At the GGA-PBEsol level, RuNiSi4 (space group R-3m) (at 2.5 GPa) shows an atomic volume of 13.7 A^3/atom.

According to Vashishta (force field), beta-quartz silicon(IV) oxide (at 5 GPa) has an atomic volume of 12.2 A^3/atom. When SiO2 (P6222) at ambient pressure is measured, the volume is 13.23 Å³/atom (diffraction).

According to SevenNet-0 (machine-learned potential), WAl4 (space group I4/m) (+2.4% biaxial strain in the (100) plane) has an atomic volume of 15.4 A^3/atom.

According to r2SCAN+D3(BJ)-ATM, ZnSiN2 (space group P-6m2) has an atomic volume of 11.4 A^3/atom.

According to DFT-LDA, TiSi2C3 (space group I-4m2) has an atomic volume of 11.0 A^3/atom.

At the GGA-PBEsol level, PtNiGeSi (space group Pmc2_1) (-1% biaxial strain in the (001) plane) shows an atomic volume of 13.9 A^3/atom.

According to DFT-LDA, ZrTaGe2 (space group Pmm2) (at 5 GPa) has an atomic volume of 16.7 A^3/atom.

At the GGA-PBE level, Li2Au (space group R3m) shows an atomic volume of 17.3 A^3/atom.

At the GGA-PBEsol level, Ca3AsSb (space group Pm-3m) shows an atomic volume of 31.8 A^3/atom.

According to AM05, tungstic oxide (WO3) (space group Pm-3m) (+1% biaxial strain in the (001) plane) has an atomic volume of 14.1 A^3/atom. In experiments on unstrained WO3 (P21/c), the volume is 13.22 Å³/atom (diffraction).

According to SevenNet-0 (machine-learned potential), Te (space group Pm-3m) (at 1 GPa) has an atomic volume of 32.1 A^3/atom. Experimentally, Te (P3121) at ambient pressure has a volume of 33.94 Å³/atom (diffraction).

At the CHGNet 0.3.0 (machine-learned potential) level, GeSi2O6 (space group C222) shows an atomic volume of 14.9 A^3/atom.

At the GGA-PBE level, CoCuAl2 (space group Cmme) shows an atomic volume of 12.5 A^3/atom.

According to GGA-PBE, IrCoCu2Al4 (space group Cmm2) (+0.75% uniaxial strain along [010]) has an atomic volume of 13.2 A^3/atom.

At the GGA-PBEsol level, TiSi2O6 (space group C222) (-0.75% biaxial strain in the (001) plane) shows an atomic volume of 15.7 A^3/atom.

At the GGA-PBEsol level, ordered MgGe0.5Si0.5O3 (space group R3) (+0.5% biaxial strain in the (0001) plane) shows an atomic volume of 9.4 A^3/atom.

At the PET-OMAD-S (machine-learned potential) level, TaNbVN3 (space group P3m1) (+1% uniaxial strain along [1-100]) shows an atomic volume of 10.0 A^3/atom.

At the GGA-PBEsol level, HfSi3C4 (space group R3m) shows an atomic volume of 11.6 A^3/atom.

According to r²SCAN, PtAu (space group P-6m2) (+1% uniaxial strain along [0001]) has an atomic volume of 16.5 A^3/atom.

At the r²SCAN level, SrCaAsI (space group Pmm2) (+0.5% biaxial strain in the (001) plane) shows an atomic volume of 44.8 A^3/atom.

At the GGA-PBE level, TiWN (space group P3m1) (-3% uniaxial strain along [0001]) shows an atomic volume of 12.1 A^3/atom.

According to GGA-PBEsol, orthorhombic PtSi (space group Pnma) (at 3 GPa) has an atomic volume of 14.7 A^3/atom. In the lab, PtSi (Pnma) at ambient pressure shows a volume of 14.79 Å³/atom (diffraction).

According to SevenNet-0 (machine-learned potential), AgTlI2 (space group I4/mcm) (-1% biaxial strain in the (001) plane) has an atomic volume of 35.2 A^3/atom. Measurements on unstrained AgTlI2 (I4/mcm) find a volume of 33.30 Å³/atom (diffraction).

According to PET-OMAD-S (machine-learned potential), Cd3TeS2 (space group Cmc2_1) (+2.4% uniaxial strain along [100]) has an atomic volume of 27.7 A^3/atom.